{"compound": "Sn₂InTe₃", "space_group": "P3̄m1", "method": "r2SCAN+rVV10", "mean atomic volume [A^3/atom]": 30.9}
{"compound": "Y₃Se₂S₂", "space_group": "C2/m", "method": "DFT-r2SCAN", "r2SCAN resistivity of a square wire of width 8 nm at room temperature, including any spin-orbit correction [μΩ·cm]": 47.4, "electron Drude lifetime τD at room temperature from r2SCAN, with spin–orbit correction if any [fs]": 13.2, "electrical resistivity due to phonon scattering at 77 K in the Ziman approximation, using r2SCAN with any correction for spin-orbit interaction [μΩ·cm]": 5.83, "r²SCAN intraband plasma frequency with spin-orbit coupling correction, if any [eV]": 3.11, "(1/ρ)(dρ/dT) of the phonon-limited resistivity at room temperature in r2SCAN with any SOC correction [% per K]": 0.366, "electrical resistivity anisotropy ratio (max/min)": 2.07}
{"compound": "In₂SrSe₄", "space_group": "Fddd", "method": "HSEsol", "computed lowest direct bandgap [eV]": 2.51, "computed band gap with SOC [eV]": 2.40, "ρ [g/cc]": 5.25, "energy above the convex hull of competing phases [meV atom⁻¹]": -49}
{"compound": "SnHfO₄", "space_group": "P2/c", "system": "temperature: 600, bands: hse06, carriers: electrons, doping: 19", "method": "perturbation theory (r2SCAN)", "electronic relative permittivity εel provided to AMSET": 4.2}
{"compound": "SbO2F", "space_group": "Cc", "method": "DFT-r2SCAN", "mean atomic volume [A^3/atom]": 12.5}
{"compound": "FeWB", "space_group": "Pnma", "method": "DFT-r2SCAN", "mean atomic volume [A^3/atom]": 10.5}
{"compound": "(001)-oriented Bi₂In₅Te surface", "space_group": "Cm", "method": "r2SCAN+rVV10", "surface formation energy [J/m2]": 0.41}
{"compound": "Ba₂OTe", "space_group": "P4/nmm", "measured": "optical gap 2.93 eV (for light polarised perpendicular to c, at an unstated temperature, by optical absorption, on a thin flake of a single crystal)", "method": "DFT-HSE06", "computed lowest direct bandgap [eV]": 2.65}
{"compound": "carlfriesite (CaTe₃O₈)", "method": "DFT-HSE06", "computed bandgap [eV]": 3.65}
{"compound": "Ca4Nb6O19", "space_group": "I23", "method": "derived from HSE06, and from the Bethe-Salpeter equation (on r2SCAN's bands, from G0W0's gap), with any spin-orbit correction", "spin-orbit-corrected transition energy of the lowest dipole-allowed exciton [eV]": 3.54}
{"compound": "ZnMgSe₂", "space_group": "Pmn2₁", "method": "DFT-r2SCAN", "computed EP at the smallest direct gap [eV]": 8.26}
{"compound": "GaZrHf₂N", "space_group": "Cmcm", "method": "the Boltzmann equation for a metal (on r2SCAN's electron-phonon coupling, with PBEsol's spin-orbit correction)", "electron λ_mfp (300 K, r2SCAN, any SOC correction applied) [nm]": 4.9, "phonon-limited electrical resistivity at room temperature [μΩ·cm]": 30.81, "r2SCAN resistivity of a square wire of width 8 nm at room temperature, including any spin-orbit correction [μΩ·cm]": 21.2, "electron Drude lifetime τD at room temperature from r2SCAN, with spin–orbit correction if any [fs]": 9.7, "resistivity anisotropy ρ_max/ρ_min (r2SCAN, with any spin-orbit correction)": 5.75, "r2SCAN electron-phonon resistivity at room temperature in the lowest-resistivity direction, including any SOC correction [μΩ·cm]": 15.57}
{"compound": "Na₂TeO₄ (sodium tellurate)", "space_group": "P2₁/c", "measured": "volume 13.20 Å³/atom (diffraction)", "method": "r2SCAN+rVV10", "mean atomic volume [A^3/atom]": 13.0}
{"compound": "CoMgF₆", "space_group": "R3̄", "method": "DFT-r2SCAN", "E_f [eV atom⁻¹]": -2.57}
{"compound": "(102)-oriented SnIn₂ZnSb₄ surface", "space_group": "I4̄2m", "method": "r2SCAN+rVV10", "ionisation energy [eV]": 4.69}
{"compound": "Ag2CdSiTe3S", "space_group": "Cm", "method": "DFT-r2SCAN", "magnetization M [μ_B/atom]": 0.00}
{"compound": "AgGaTe₂ (silver gallium telluride)", "space_group": "I4̄2d", "system": "temperature: 300", "measured": "thermal conductivity 1 W/(m K) (chalcopyrite, 300 K)", "method": "Boltzmann equation in the hybrid HSE06", "HSE06-BTE ⟨κl⟩ at room temperature [W m⁻¹ K⁻¹]": 2.10, "min. principal κL (300 K, BTE, HSE06) [W m⁻¹ K⁻¹]": 2.08, "ratio of maximum to minimum directional lattice thermal conductivity at room temperature from the Boltzmann transport equation with HSE06": 1.02, "average fractional linewidth Γ/ω at room temperature from the HSE06 phonon BTE [%]": 2.59}
{"compound": "CuYSi₂", "space_group": "Cmcm", "method": "DFT-r2SCAN", "magnetization M [μ_B/atom]": 0.00}
{"compound": "Ca₂Ge₃O₈", "space_group": "C2/m", "method": "a thermal average over PBEsol's bands (fitted to HSE06's)", "electron conductivity effective mass (HSE06) [m_0]": 0.394}
{"compound": "MgHg2CdSe4", "space_group": "I-42m", "system": "(001) surface", "method": "DFT-r2SCAN", "surface formation energy [J/m2]": 0.17}
{"compound": "HoOF", "space_group": "R-3m", "method": "DFT-r2SCAN", "κL along a at room temperature (BTE, r2SCAN) [W m⁻¹ K⁻¹]": 7.50, "BTE-calculated b-direction phonon thermal conductivity κph at room temperature in r2SCAN [W m⁻¹ K⁻¹]": 7.50, "c-axis phonon thermal conductivity κph at room temperature (Boltzmann transport equation, r²SCAN meta-GGA) [W m⁻¹ K⁻¹]": 5.12, "phonon mean free path at which the normalized cumulative κL reaches 0.5 (BTE with r2SCAN, T = 300 K) [nm]": 22.2, "lattice contribution to the thermal conductivity at room temperature (directional average, single isotope per element, r2SCAN + BTE) [W m⁻¹ K⁻¹]": 6.71, "τ_4ph⁻¹/τ_tot⁻¹ for heat-carrying modes (r2SCAN-BTE, T = 300 K) [%]": 5.0}
{"compound": "AlGaTe₃", "space_group": "Cc", "method": "DFT-HSE06", "computed bandgap [eV]": 1.42}
{"compound": "Ni₃Mn₂La", "space_group": "P6/mmm", "method": "r2SCAN+DMFT at 600 K with a fixed double counting, paramagnetic, from the conductivity under 0.5 eV", "DMFT plasma frequency from the optical conductivity below 0.5 eV [eV]": 3.96}
{"compound": "Zn₈Te₇S", "space_group": "F4̄3m", "method": "a fit to the RPA's screening (on r2SCAN's bands)", "inverse screening length [Å⁻¹]": 1.17}